formula  symmetry  case  experimental value  theory  calculated E_gap [eV]
cubic perovskite KMgCl3  -  -  -  DFT-PBE  4.2
rock-salt LiCl  Fm-3m  -  band gap 9.4 eV (NaCl structure)  HSE06+D3(BJ)  8.0
rock-salt CaO  -  -1.6% uniaxial strain along [111]  unstrained CaO (Fm-3m): band gap 7.0 eV  PBE0@PBE  6.3
CaZn2P2  P-3m1  -3% uniaxial strain along [0001]  -  LDA (VWN)  0.5
tetragonal ScB2C2  P4/mbm, tetragonal  -  -  DFT-PBEsol  0.0
tetragonal B2NAs  P-4m2, tetragonal  +2% biaxial strain in the (100) plane  -  DFT-PBEsol  0.0
tetragonal lead zinc sulfide (PbZnS2)  P-4m2, tetragonal  on the lattice of CdZnS2  -  HSE06@PBE  0.6
rock-salt HfN  Fm-3m  -0.8% uniaxial strain along [110]  unstrained HfN (Fm-3m): band gap 0 eV (a metal, no gap)  DFT-PBEsol  0.0
zinc-blende ZnSe  F-43m  -0.8% uniaxial strain along [001]  unstrained ZnSe (F-43m): band gap 2.6 eV (0 K)  DFT-PBE  1.4
trigonal GaAl2P2As  P3m1, trigonal  +2% biaxial strain in the (0001) plane  -  DFT (LDA)  1.2
2H-SnS2  P-3m1, trigonal  +1% biaxial strain in the (0001) plane  unstrained SnS2 (hexagonal, P-3m1): band gap 2.3 eV  r2SCAN+D3(BJ)  1.7
cubic ReO3  Pm-3m  -1% biaxial strain in the (111) plane  unstrained ReO3 (Pm-3m): band gap 0 eV (metallic, no gap)  AM05  0.0
rock-salt LaSe  -  +0.5% biaxial strain in the (001) plane  unstrained LaSe (NaCl type, Fm-3m): band gap 0 eV (a metal, no gap)  DFT-r2SCAN  0.0
wurtzite AlN  -  +2% biaxial strain in the (0001) plane  unstrained AlN (wurtzite, P63mc): band gap 6.1 eV (0 K)  DFT-HSE06  5.1
CsAu3Te2  P-3m1  on the lattice of CsAu3Se2  -  PBE0  2.4
wurtzite ZnTe  P63mc  -  ZnTe (P63mc): band gap 2.3 eV (nanostructure, micro-photoluminescence of single nanowires at room temperature)  DFT (LDA)  1.3
hexagonal beryllium hafnium silicide (BeHfSi)  P6_3/mmc, hexagonal  -  -  HSEsol  0.0
löllingite-type RuAs2  -  -2.25% biaxial strain in the (100) plane  unstrained RuAs2 (Pnnm): band gap 0.69 eV (powder, temperature-dependent resistivity)  GW (G0W0@PBEsol)  0.7
cubic intermetallic Ni2AgSn  Fm-3m, cubic  -  -  DFT-PBE  0.0
wurtzite ZnS  P63mc  at 8 GPa  ZnS (2H, P63mc) at ambient pressure: band gap 3.91 eV (2 K, gap at Gamma)  DFT-HSE06  4.0
TiSiC2  P3m1  +2% uniaxial strain along [0001], other dimensions held  -  DFT-HSE06  1.7
half-Heusler YNiBi  -  -  -  GW (G0W0@PBE)  0.7
rock-salt NbC  -  +3% biaxial strain in the (001) plane, other dimensions held  unstrained NbC (Fm-3m): band gap 0 eV (a metal, no gap)  DFT-PBE  0.0
hexagonal close-packed Re  -  +2.4% biaxial strain in the (0001) plane  unstrained Re (P63/mmc): band gap 0 eV (a metal, no gap)  revPBE  0.0